First-principles data

Calculations on tetragonal BaAuGa2Al (I-4m2, #119) with PET-MAD-S 1.6 (machine-learned potential) yield a lowest zone-centre optic mode frequency (negative when imaginary) of 34.74 cm^-1. With HSE06, we obtain for monoclinic TaW2Mo (C2/m, #12) a lowest zone-centre optic mode frequency (negative when imaginary) of 134.2 cm^-1. Calculations on tetragonal ordered TiCd0.75Hg0.25 (I4/mmm, #139) with MACE-MPA-0 (machine-learned potential) yield a lowest zone-centre optic mode frequency (negative when imaginary) of 70.19 cm^-1. Calculations on cubic AgNi4Sn (F-43m, #216) with MACE-MPA-0 (machine-learned potential) yield a lowest zone-centre optic mode frequency (negative when imaginary) of 45.75 cm^-1. Calculations on rhombohedral Cu2TeBr6 (R-3, #148) (+2.4% uniaxial strain parallel to [1-100]) with HSE06+D3 yield a lowest zone-centre optic mode frequency (negative when imaginary) of 39.57 cm^-1. When BiVO4 (C2/c) is measured, the thermal conductivity is 1.74 W/(m K) (polycrystal, 96% dense, 295 K, laser flash diffusivity with DSC heat capacity). Calculations on tetragonal zircon bismuth vanadate (I41/amd, #141) with PBEsol yield a lowest zone-centre optic mode frequency (negative when imaginary) of 71.04 cm^-1, an average lattice thermal conductivity at 300 K of 2.501 W/(m·K), a lattice contribution to the thermal conductivity normal to the c axis at 300 K of 2.148 W/(m·K), a κL,c(300 K) of 3.207 W/(m·K) and a mean phonon thermal conductivity κph at 300 K, excluding phonon-isotope scattering of 2.502 W/(m·K). Calculations on trigonal ordered In0.25Al0.75Sb (P3m1, #156) with PBEsol yield a lowest zone-centre optic mode frequency (negative when imaginary) of 31.19 cm^-1, an average lattice thermal conductivity at 300 K of 12.52 W/(m·K), a lattice contribution to the thermal conductivity normal to the c axis at 300 K of 14.47 W/(m·K), a κL,c(300 K) of 8.614 W/(m·K) and a mean phonon thermal conductivity κph at 300 K, excluding phonon-isotope scattering of 12.66 W/(m·K). With PBEsol, we obtain for monoclinic CsAgF5 (C2/m, #12) (lattice parameters set to FrAgF5 values) a lowest zone-centre optic mode frequency (negative when imaginary) of 23.25 cm^-1. With r²SCAN, we obtain for tetragonal K2SrSnS4 (I-42m, #121) a lowest zone-centre optic mode frequency (negative when imaginary) of 66.17 cm^-1, an average electronic part of the relative permittivity of 4.199, a static refractive index n(0) averaged over directions of 2.049 and an extraordinary minus ordinary refractive index of 0.074. With rVV10, we obtain for rhombohedral Zr3S2Se4 (R3, #146) (+2% strain along [0001], no Poisson relaxation) a lowest zone-centre optic mode frequency (negative when imaginary) of 58.23 cm^-1. Calculations on orthorhombic Zr2W2C3 (Imm2, #44) with PET-OMat-S (machine-learned potential) yield a lowest zone-centre optic mode frequency (negative when imaginary) of 110.7 cm^-1. Calculations on CdAlPSe (R3m) (on the lattice of ZnAlPSe) with PET-OMat-S (machine-learned potential) yield a lowest zone-centre optic mode frequency (negative when imaginary) of 37.27 cm^-1. Calculations on tetragonal Ag2CdSiTe4 (I-42m, #121) (lattice parameters set to Ag2ZnSiTe4 values) with PBEsol yield a lowest zone-centre optic mode frequency (negative when imaginary) of 17.81 cm^-1. With PET-OMat-S (machine-learned potential), we obtain for SrLiZn (P4/nmm) a lowest zone-centre optic mode frequency (negative when imaginary) of 68.49 cm^-1. Calculations on rhombohedral ordered Ba0.5Sr0.5Te (R-3m, #166) (-1.5% uniaxial strain parallel to [11-20]) with PBEsol yield a lowest zone-centre optic mode frequency (negative when imaginary) of 79.99 cm^-1, an average electronic part of the relative permittivity of 6.303 and a static refractive index n(0) averaged over directions of 2.511. With r²SCAN, we obtain for orthorhombic Al3Ni2 (Immm, #71) ((100) in-plane biaxial strain of +1%) a lowest zone-centre optic mode frequency (negative when imaginary) of 88.13 cm^-1.